Computed values

[BEEF-vdW] Ga2CuSc2 (P4/mbm, #127), neutral Sc vacancy (V_Sc), 30-atom simulation cell: DOS within ~0.4 eV of E_F = 0.738 states/eV per atom
[PBEsol] η-Mn3N2 (I4/mmm, #139), (101)-oriented surface, 10.9 Å thick (remark: not the ground state; doubtful): work function φ = 4.33 eV
[PBEsol] Rh3Sr2Sb4 (Fmmm, #69): volume per atom = 22.8 Å3/atom
[r2SCAN] Ga9Ag3Sr (P-1, #2): cell parameter a = 5.789 Å, lattice parameter b = 7.084 Å, c-axis lattice parameter = 7.093 Å
[HISS] Cd4S3Se (Pmn21, #31), (110)-oriented surface, 10.9 Å thick: electron affinity χ = 3.99 eV
[HSE06] ScKS2 (R-3m, #166): volume per atom = 23.0 Å3/atom; vs expt.: volume = 22.76 Å³/atom (292 K, diffraction)
[PBEsol] Al3Ir2La (P6/mmm, #191), neutral native Al interstitial (Al_i), pure-element reservoirs, 36-atom supercell: E_f = 2.37 eV
[HSEsol] NiRhMg4 (P4/mmm, #123), (110)-oriented surface, 4.4 Å thick (remark: doubtful: it includes the strain energy of another functional's geometry): specific surface energy = 1.30 J m-2
[r2SCAN] ErIr2Si2 (I4/mmm), neutral Er vacancy, 25-atom cell, from the pure elements (remark: doubtful): E_f = 5.02 eV
[PBEsol] K3AgAu2As2 (C2/m): hole effective mass (harmonic mean over directions) = 0.331 m_0, Hill shear modulus = 11.33 GPa, isotropic Young's modulus in the Voigt–Reuss–Hill (VRH) scheme = 29.78 GPa, Γ-point frequency of the computational cell's topmost phonon branch = 234.3 cm-1, mixing enthalpy with respect to R-3m K3Au3As2 and R-3m K3Ag3As2 = -7.355 meV atom⁻¹, Poisson's ratio (Voigt–Reuss–Hill average) = 0.315
[HSE06] Cu2MnMgS4 (I-42m, #121), (100)-oriented surface, 8.0 Å thick: maximum local spin moment = 4.313 μ_B
[r2SCAN] VHfS2Te2, freestanding sheet: DOS within ~0.4 eV of E_F = 0.419 states/eV per atom, spin polarisation near the Fermi level = 70.47 %, maximum local spin moment = 1.539 μ_B
[PBEsol] MnS (Cmc21, #36), N incorporated on the S sublattice (N_S), 1/16 substitution: cell parameter a = 3.525 Å, lattice parameter b = 6.175 Å, c-axis lattice parameter = 5.983 Å, ⟨d⟩ from the doped site to its 4 NNs = 1.873 Å, per-atom volume change ΔV/V_0 = -15.72 %
[LDA] Ni4MgP2 (R-3m, #166), (11-20)-oriented surface, 9.4 Å thick: work function φ = 4.84 eV
[r2SCAN] L12 Pd3Ti (Pm-3m, #221), Ag incorporated on the Pd sublattice (Ag_Pd), 1/24 substitution: cell parameter a = 3.900 Å, ⟨d⟩ from the doped site to its 12 NNs = 2.784 Å, per-atom volume change ΔV/V_0 = 0.571 %
[HSE06] USrO4 (R-3m, #166), (11-20)-oriented surface, 3.9 Å thick: nearest-neighbor distance averaged over all atoms = 2.075 Å, film thickness t from the outermost nuclear positions = 2.415 Å, smallest interatomic separation = 1.917 Å